Q: What does PBEsol give for CoGa$_4$Mn$_3$ in P4/mmm (+2% equibiaxial strain in (110))?
A: The N(E) within ~0.2 eV of E$_F$ is 0.448 states/eV per atom, the spin polarization near E$_F$ is -19.17 %, the max. atomic spin moment m$_s$ is 2.421 μ_B and the mean in-plane normal stress in the tension-positive convention is 4.157 GPa.

Task: estimate the r²SCAN+D3(BJ) result for C$_3$H$_3$IN$_2$O$_3$ in P2$_1$/m.
Answer: computed E$_g$^dir 3.049 eV

Task: estimate the HSE06 result for FeRh$_2$S$_4$ in P$\bar{1}$ (remark: doubtful: the run may have ended in a false, metastable or unconverged electronic or spin state).
Answer: mean atomic volume 16.3 Å³/atom

Task: estimate the HSE06 result for monoclinic O$_3$W in P2$_1$/c (under +3% shear between [010] and [001]).
Answer: computed energy gap 2.86 eV
Experiment gives unstrained O3W (P21/c) a band gap of 2.7 eV.

Q: What does HSE12s give for C10H7N3 in P-1?
A: The computed E$_g$^dir is 3.102 eV.

Task: estimate the rVV10 result for C20H14S2 in P21/c (at 4 GPa).
Answer: direction-averaged hole mass m$_h$ (harmonic mean) 1.382 m_0

Task: estimate the GLLB-SC result for CdB2O4 in I4/m (-3.6% uniaxial strain along [001], other dimensions held).
Answer: average electron effective mass 0.68 m_0

Q: What does PBEsol+DMFT give for Ni7Hg in Fm-3m?
A: The maximum long-time d-shell magnetic moment in the paramagnetic phase is 0.312 μ_B, the largest instantaneous d-shell magnetic moment is 1.032 μ_B and the mass enhancement factor is 2.370.

Task: estimate the HSE06 result for zircon-type BiO$_4$V (+0.8% equibiaxial strain in (100)).
Answer: lattice parameter c 6.471 angstrom, ρ$_{calc}$ 6.205 g/cc, average nearest-neighbour interatomic distance 1.819 angstrom, shortest V–X distance (X in the first shell) 1.706 angstrom, largest V–ligand distance in the first coordination shell 1.708 angstrom and lattice strain Δd/d$_0$ of the (100) planes -0.558 %
In the lab, unstrained BiO4V (I41/amd) shows a = 7.307, c = 6.466 Å. In the lab, unstrained BiO4V (dreyerite, I41/amd) shows a density of 6.25 g/cm³ (X-ray).

Q: What does r2SCAN give for GaIn$_5$Sb$_6$ in P3m1?
A: The lattice constant a is 4.575 angstrom, the lattice parameter c is 22.65 angstrom, the ρ$_{calc}$ is 5.557 g/cc, the average nearest-neighbour interatomic distance is 2.793 angstrom, the shortest Ga–X distance (X in the first shell) is 2.682 angstrom and the largest Ga–ligand distance in the first coordination shell is 2.760 angstrom.

Task: estimate the r2SCAN result for Ir$_8$Ni in I4/mmm ([100] axis strained uniaxially by +1.5%).
Answer: N(E) within ~0.2 eV of E$_F$ 1.058 states/eV per atom, energy relative to the unstrained structure 4.882 meV/atom and uniaxial stress (+ tensile, − compressive) 7.298 GPa

Task: estimate the MACE-MPA-0 (machine-learned potential) result for TaTi5C4 in P3m1 (remark: without LO-TO splitting).
Answer: maximum zone-center phonon frequency (no LO-TO splitting) 638 cm-1

Q: What does HSE06 give for GdF3 in P63/mmc?
A: The net magnetic moment μ is 1.75 μB/atom.
When GdF3 (Pnma) is measured, the saturation moment per atom is 1.75 μB (powder, 2 K, VSM magnetometry).

Task: estimate the PBEsol result for PbFCl-type BaBrF.
Answer: total (electronic + ionic) dielectric constant 9.1

Q: What does LMBJ give for AlNbO$_6$Sr$_2$ in Fm$\bar{3}$m (remark: doubtful)?
A: The average electron effective mass is 1.22 m_0.

Q: What does WC give for PtZn$_8$ in I4/mmm?
A: The computed energy gap is 0.00 eV.